First-principles data

MoReS4, sheet, -0.8% biaxial strain in its plane by PET-OMAD-S (machine-learned potential) (remark: without LO-TO splitting) => highest Γ-point phonon frequency 405 1/cm
SnC₆ (P6/mmm) by optB88-vdW => near-Fermi-level density of states (DOS, window half-width ≈ 0.2 eV) 0.256 states/eV per atom
ReMoS2Te2 (P3m1), +2% biaxial strain in the (0001) plane by PBE+D3(BJ) => (0001) out-of-plane strain -1.345 %
TaWCN (R3m), uniaxial strain ε = +1.5% along [0001] by DFT (PBE) => near-Fermi-level density of states (DOS, window half-width ≈ 0.2 eV) 0.306 states/eV per atom, average vF 6.817 10⁵ m/s
hexagonal close-packed Mg by DFT (PBE) => volume 22.9 Å3/atom; vs lab value: volume = 23.79 Å³/atom (diffraction)
Cs₂Ge₂Cl₃Br₃ (Cm) by PET-OMat-S (machine-learned potential) (remark: without LO-TO splitting) => highest Γ-point phonon frequency 253 1/cm
ordered Mg₀.₂Cd₀.₈Ag (P4/mmm), (110) biaxial strain, ε∥ = -3%, ε⊥ = 0 by DFT (r2SCAN) => near-Fermi-level density of states (DOS, window half-width ≈ 0.2 eV) 0.232 states/eV per atom, E_strain 24.84 meV/atom, mean in-plane normal stress in the tension-positive convention -7.520 GPa
HgCdSSe (Pmm2) by DFT (PBE) => enthalpy of formation -0.39 eV/atom
ordered TlBr₀.₅I₀.₅ (P4/mmm) by DFT (PBE) (remark: doubtful) => direction-averaged hole mass mh (harmonic mean) 0.688 m_e
MgTb₄Co (F-43m) by DFT (PBE) => unit-cell parameter a 13.58 Å
AuLi (P6₃/mmc) by DFT (PBEsol) => near-Fermi-level density of states (DOS, window half-width ≈ 0.2 eV) 0.249 states/eV per atom, average vF 8.203 10⁵ m/s
ordered W₀.₅Mo₀.₅O₃ (Pmm2), (001)-plane biaxial strain: -1.2% by DFT (PBE) => volume 14.3 Å3/atom